Crystal & Symmetry & System & measured & Functional & Remark & Result \\
\hline
Zr2Ag3Ge & Pmm2 & on the lattice of Zr2Zn3Ge & - & MACE-MPA-0 (machine-learned potential) & without LO-TO splitting & highest phonon wavenumber at q = 0 (without LO–TO splitting) 318 cm^-1 \\
Cs$_{2}$KMoI$_{6}$ & Fm-3m & - & - & DD-r2SCANH & - & largest single-site spin moment (m$_{max}$) 2.617 Bohr magnetons \\
CuO & F-43m & +2.4% uniaxial strain along [110] & - & MACE-MPA-0 (machine-learned potential) & - & E$_{strain}$ 0.042 meV/atom; uniaxial tensile stress (negative in compression) 0.031 GPa \\
Ga$_{4}$PAsSb$_{2}$ & Pmm2 & +1.5% strain applied along the [010] axis & - & vdW-DF3-opt2 & - & lowest optical phonon frequency at Γ (imaginary shown as negative) 56.02 cm^-1 \\
Pt$_{3}$Ni$_{2}$Au & P4/mmm & at p = 7.5 GPa & - & LDA & - & D(E) averaged from about 0.2 eV below to about 0.2 eV above E$_{F}$ 1.503 states/eV per atom; degree of spin polarisation around E$_{F}$ -13.97 %; largest single-site spin moment (m$_{max}$) 0.390 Bohr magnetons \\
TaPdGe & P6$_{3}$mc & - & - & r²SCAN & - & mass density 12.54 g/cm^3; nearest-neighbor distance averaged over all atoms 2.606 angstrom; cell parameter a 4.327 angstrom; lattice parameter c 5.879 angstrom; Ta-site bond length averaged over the 14 nearest neighbours 2.908 angstrom \\
CuAl2-type Ta$_{2}$Ni & - & - & - & MS-PBEl & - & E$_{f}$ -0.25 eV atom⁻¹ \\
LiAlS$_{2}$ & P-4m2 & - & - & r2SCANh & - & cell volume per atom 19.4 Å^3/atom \\
Mo$_{2}$WN$_{6}$ & C222 & - & - & r²SCAN & doubtful & hole conductivity effective mass (directional harmonic mean) 0.772 m₀ \\
GePb$_{3}$C$_{3}$Sn & Cm & - & - & HSE06 & - & cell volume per atom 20.4 Å^3/atom \\
BeAu₂SiTe₄ & #82 & in the unit cell of BeAg₂SiTe₄ & - & LAK & - & theoretical band gap 0.34 eV \\
In$_{3}$AlS$_{6}$ & R3 & - & - & MACE-MPA-0 (machine-learned potential) & without LO-TO splitting & highest phonon wavenumber at q = 0 (without LO–TO splitting) 322 cm^-1 \\
Cs$_{4}$Zn$_{2}$SnSi & Amm2 & - & - & HSE06 & - & E$_{f}$ -0.10 eV atom⁻¹ \\
Mg$_{5}$ZnO$_{6}$ & R32 & - & - & r²SCAN & - & cell volume per atom 11.0 Å^3/atom \\
RuCuGaAl & F-43m & fixed RuPdGaAl cell & - & PBEsol & - & D(E) averaged from about 0.2 eV below to about 0.2 eV above E$_{F}$ 0.453 states/eV per atom; average Fermi velocity 6.319 10⁵ m/s; Drude plasma energy ħω_p averaged over directions 6.298 eV; product of resistivity and electron mean free path, averaged over directions 8.978 10⁻¹⁶ Ω m² \\
RbKNa4H6 & C2/m & - & - & HISS & - & theoretical band gap 4.46 eV \\
YCuS$_{2}$ & P3m1 & - & - & PET-OMAD-S (machine-learned potential) & - & elastic modulus C$_{44}$ 29.84 GPa; Poisson's ratio from the Hill-averaged bulk and shear moduli 0.301; polycrystalline P-wave velocity 5.353 km s⁻¹; polycrystalline transverse sound velocity 2.858 km s⁻¹; elastic-constant Debye temperature T$_{D}$ 353.4 K \\
Ge$_{2}$Si & I4$_{1}$/amd & biaxially strained by +1% in the (110) plane & - & r²SCAN & - & cell volume per atom 22.1 Å^3/atom \\
PbCdSSe & P3m1 & - & - & LDA & - & cell volume per atom 26.5 Å^3/atom \\
Ge$_{2}$N$_{2}$O & Cmc2$_{1}$ & -2% strain applied along the [010] axis & - & LDA & - & E$_{strain}$ 2.504 meV/atom; uniaxial tensile stress (negative in compression) -2.712 GPa \\
corundum-type Ga$_{2}$O$_{3}$ & - & under uniaxial strain of +4.5% in the [1-100] direction, other dimensions fixed & Ga2O3 (alpha, corundum, R-3c): static permittivity 18.01 (film, along c, 300 K, infrared ellipsometry with LST relation) & r²SCAN & - & static dielectric constant κ 17.0 \\
BaSnO$_{3}$ & R-3c & fixed PbSnO$_{3}$ cell & unstrained BaSnO3 (perovskite, Pm-3m): band gap 3.1 eV & HSE06 & - & theoretical band gap 3.19 eV \\
SrCuO$_{6}$I & P312 & +1.5% strain applied along the [1-100] axis & - & r2SCAN+D4 & - & cell volume per atom 13.6 Å^3/atom \\
LiAg$_{2}$SbS$_{4}$ & I-4 & +1% strain applied along the [110] axis & - & HSE06 & without LO-TO splitting & highest phonon wavenumber at q = 0 (without LO–TO splitting) 366 cm^-1 \\
TiSnPtSe$_{6}$ & P312 & - & - & optB86b-vdW & - & E$_{f}$ -0.55 eV atom⁻¹ \\
Pd$_{7}$Fe & Fm-3m & - & - & r2SCAN+rVV10 & - & cell volume per atom 14.5 Å^3/atom \\
AgLiBeGeS₄ & I4̄ & - & - & CAM-B3LYP+SOC & - & theoretical direct band gap 5.330 eV; Voigt–Reuss–Hill shear modulus 30.77 GPa; modulus of elasticity (Hill average) 79.07 GPa; elastic modulus C$_{11}$ 89.47 GPa; elastic modulus C$_{12}$ 56.09 GPa; elastic modulus C$_{13}$ 41.51 GPa \\
CuAg$_{2}$Al & I4/mmm & fixed CuAg$_{2}$In cell & - & r²SCAN & - & lowest optical phonon frequency at Γ (imaginary shown as negative) 47.91 cm^-1 \\
YLuH$_{4}$S$_{4}$Cl$_{2}$ & Pm & - & - & AM05 & - & ΔH$_{mix}$ relative to LuH$_{2}$S$_{2}$Cl (P21/m) and YH$_{2}$S$_{2}$Cl (P21/m) 0.935 meV/atom \\
WO$_{3}$ & Pbcn & - & WO3 (P21/c): volume 13.22 Å³/atom (diffraction) & HSE06 & - & cell volume per atom 13.8 Å^3/atom \\
InTi$_{3}$Ag$_{2}$ & P4/mmm & - & - & HSE06 & - & theoretical band gap 0.00 eV \\
BiSbO$_{4}$ & Cm & - & - & PBEsol & - & lowest optical phonon frequency at Γ (imaginary shown as negative) 96.79 cm^-1; mean electronic dielectric constant ε$_{∞}$ 5.015; directionally averaged long-wavelength refractive index 2.239 \\